{"compound": "rhombohedral Li₂CdSnBr₆", "space_group": "R3", "system": "+1.5% equibiaxial strain in (10-10)", "method": "r²SCAN", "V/N [Å³/atom]": 28}
{"compound": "TaRh4Al5", "space_group": "P4/mmm", "method": "GGA-PBEsol", "elastic stiffness c33 [GPa]": 275.5, "elastic stiffness c44 [GPa]": 125.2, "polycrystalline Poisson's ratio ν (Hill average)": 0.278, "longitudinal wave velocity of the polycrystalline aggregate [km s⁻¹]": 6.195, "polycrystalline shear wave velocity [km s⁻¹]": 3.436, "Debye temperature from elastic constants [K]": 475.4}
{"compound": "hexagonal ScTa₅", "space_group": "P-62m", "method": "GGA-PBEsol", "formation energy from the elements [eV per atom]": 0.3}
{"compound": "Mg2PbSnTe4", "space_group": "Pmm2", "method": "GGA-PBEsol", "remark": "without LO-TO splitting", "highest Γ-point phonon frequency [1/cm]": 195}
{"compound": "tetragonal Zr₂VZn", "space_group": "P4/mmm", "system": "with the lattice vectors of Ti₂VZn", "method": "HSE06", "density of states within about 0.2 eV of the Fermi energy [states/eV per atom]": 0.728, "mean carrier speed at the Fermi energy [10⁵ m/s]": 4.546}
{"compound": "CrIr5", "space_group": "P-62m", "method": "r²SCAN", "density of states within about 0.2 eV of the Fermi energy [states/eV per atom]": 0.780}
{"compound": "trigonal Mg₅ZnTe₆", "space_group": "P31m", "method": "PET-OMat-S+D3(BJ) (machine-learned potential)", "compression modulus [GPa]": 40}
{"compound": "orthorhombic LuTaN₂O", "space_group": "Pmc2₁", "method": "MACE-MPA-0 (machine-learned potential)", "compression modulus [GPa]": 157}
{"compound": "orthorhombic CoB", "space_group": "Pnma", "system": "-1.5% equibiaxial strain in (010)", "method": "MACE-MPA-0 (machine-learned potential)", "V/N [Å³/atom]": 8, "experiment": "unstrained CoB (Pnma): volume 7.86 Å³/atom (diffraction)"}
{"compound": "CsAgCaTe2", "space_group": "I-4m2", "method": "r²SCAN", "average electron effective mass [m_0]": 0.23}
{"compound": "monoclinic Ba₃SrGe₂Se₈", "space_group": "Pm", "method": "r2SCAN+D3(BJ)-ATM", "computed lowest direct bandgap [eV]": 1.944}
{"compound": "AuCuAl", "space_group": "Ama2", "method": "GGA-PBEsol", "longitudinal wave velocity of the polycrystalline aggregate [km s⁻¹]": 4.294, "polycrystalline shear wave velocity [km s⁻¹]": 1.918, "Debye temperature from elastic constants [K]": 266.1}
{"compound": "K2HfCl4Br2", "space_group": "I4/m", "method": "r²SCAN", "remark": "without LO-TO splitting", "highest Γ-point phonon frequency [1/cm]": 314}
{"compound": "monoclinic BiSbSTe₂", "space_group": "C2/m", "method": "r2SCAN+rVV10", "V/N [Å³/atom]": 31}
{"compound": "orthorhombic SnSi₃", "space_group": "Cmcm", "method": "GGA-PBEsol", "distance from Si to its farthest first-shell neighbor [Å]": 2.521}
{"compound": "TaNb2B6", "space_group": "R-3m", "method": "PET-OMAD-S (machine-learned potential)", "compression modulus [GPa]": 258}